Calculated properties

GaAl4Sb5 in R3m
functional: TPSS
calculated widest gap in the density of states around E_F: 0.798 eV
calculated energy gap between occupied and unoccupied states: 0.798 eV
measured: Al0.8Ga0.2Sb (alloy, F-43m): band gap 1.49 eV (300 K, cast ingot, p-type 8.6e17 to 2.8e18 cm-3, optical)

ScAl2N3 in P63mc
functional: HSE06+D3(BJ)
calculated widest gap in the density of states around E_F: 4.460 eV
calculated energy gap between occupied and unoccupied states: 4.460 eV

KLiTe in P4/nmm, O(i)^{×} center, under -1% of biaxial strain in the (001) plane, 24-atom cell
functional: PBE
calculated widest gap in the density of states around E_F: 1.857 eV
calculated energy gap between occupied and unoccupied states: 1.857 eV

CdZn2O3 in P63mc
functional: HSE06@PBE
calculated widest gap in the density of states around E_F: 1.657 eV
calculated energy gap between occupied and unoccupied states: 1.657 eV

In5AlN6 in P3m1
functional: r2SCANh+D4
calculated widest gap in the density of states around E_F: 0.964 eV
calculated energy gap between occupied and unoccupied states: 0.964 eV

In4TeSeS2 in P3m1, under -1.5% of biaxial strain in the (0001) plane (on the ordered crystal's own axes)
functional: r2SCAN0
calculated widest gap in the density of states around E_F: 1.732 eV
calculated energy gap between occupied and unoccupied states: 1.732 eV

SiGe in Cmc21, Ge(Si)^{×} center, under +2.4% of biaxial strain in the (10-10) plane, 32-atom cell
functional: GFN1-xTB (tight binding)
calculated widest gap in the density of states around E_F: 0.347 eV
calculated energy gap between occupied and unoccupied states: 0.347 eV
measured: Si0.5Ge0.5 (alloy, amorphous): optical gap 1.43 eV (film, hydrogenated a-Si,Ge:H, about 50 at.% Ge, magnetron sputtered, Tauc plot)

InGaAl2N4 in P-42m
functional: LDA
calculated widest gap in the density of states around E_F: 2.114 eV
calculated energy gap between occupied and unoccupied states: 2.114 eV

Cd2ZnSSe2 in Cm, Cu(Zn) center (next to 1 S and 3 Se), 16.7% Cu
functional: LDA
calculated widest gap in the density of states around E_F: 0.415 eV
calculated energy gap between occupied and unoccupied states: 0.000 eV

MgZnO2 in R-3m
functional: PBEsol
calculated widest gap in the density of states around E_F: 2.019 eV
calculated energy gap between occupied and unoccupied states: 2.019 eV
measured: MgZnO2 (alloy, P63mc): band gap 4.5 eV (film)

AlPO4 in I-4, P(Al)^{×} center, under -1% of biaxial strain in the (001) plane, 48-atom cell
functional: HSE06@PBE
calculated widest gap in the density of states around E_F: 4.120 eV
calculated energy gap between occupied and unoccupied states: 4.120 eV
measured: undoped AlPO4 (phase not stated): optical gap 8.1 eV

Hf2ZrS3Se3, ultrathin sheet
functional: PBE
calculated widest gap in the density of states around E_F: 0.688 eV
calculated energy gap between occupied and unoccupied states: 0.688 eV

InGa5N6 in Cm, C(N) center (site 1 of 6), 1 in 18
functional: HSE06@PBE
remark: doubtful
calculated widest gap in the density of states around E_F: 0.697 eV

LuYAl2O6 in Imm2
functional: B3LYP
calculated widest gap in the density of states around E_F: 6.531 eV
calculated energy gap between occupied and unoccupied states: 6.531 eV

beta-Si3N4 in P63/m, C substituting for N (site 2 of 2), 1 in 16
functional: HSE06@PBE
calculated widest gap in the density of states around E_F: 3.215 eV
calculated energy gap between occupied and unoccupied states: 1.895 eV
total magnetic moment per cell: 1 μ_B
largest on-site spin moment: 0.225 μ_B
measured: undoped Si3N4 (amorphous): band gap 5.0 eV (298 K)

MgGeN2 in R-3m, neutral Mg vacancy, 28-atom cell
functional: revPBE
remark: doubtful: the moment doesn't fit the electron count, so bands are partly filled on this k-mesh
calculated widest gap in the density of states around E_F: 2.498 eV
calculated energy gap between occupied and unoccupied states: 0.000 eV
measured: MgGeN2 (Pna21): band gap 4.28 eV (film, optical transmittance)

HfTiGe2O8 in Immm, neutral O vacancy (next to 2 Ge and 1 Ti), 36-atom cell
functional: PBE0
remark: doubtful
calculated widest gap in the density of states around E_F: 2.106 eV

NaLiAl2O4 in C2/m, V(O)^{×} center (6-fold site), 32-atom cell
functional: HSE06@PBE
calculated widest gap in the density of states around E_F: 4.385 eV
calculated energy gap between occupied and unoccupied states: 4.385 eV

defect chalcopyrite CdGa2S4 in I-4
functional: PBE
calculated widest gap in the density of states around E_F: 2.380 eV
calculated energy gap between occupied and unoccupied states: 2.380 eV
measured: band gap 3.4 eV (indirect, optical absorption)

HfSnSi2O8 in I-4m2, Ga(Si) center (site 1 of 2), 1 in 6
functional: PW91
calculated widest gap in the density of states around E_F: 2.838 eV
calculated energy gap between occupied and unoccupied states: 0.000 eV

Na5Cl4Br in R-3m, neutral H interstitial, 30-atom cell
functional: optB88-vdW
calculated widest gap in the density of states around E_F: 1.450 eV
calculated energy gap between occupied and unoccupied states: 1.450 eV

MgCdSe2 in P3m1
functional: PBE0
calculated widest gap in the density of states around E_F: 2.932 eV
calculated energy gap between occupied and unoccupied states: 2.932 eV

Na3TaS4 in P-43m, neutral Ta vacancy, 32-atom cell
functional: r2SCAN
calculated widest gap in the density of states around E_F: 1.050 eV

MoWSSe3 in P3m1
functional: HSEsol
remark: doubtful: the step to a band edge, which was taken from another method's bands, may not hold here
calculated widest gap in the density of states around E_F: 1.182 eV
calculated energy gap between occupied and unoccupied states: 1.182 eV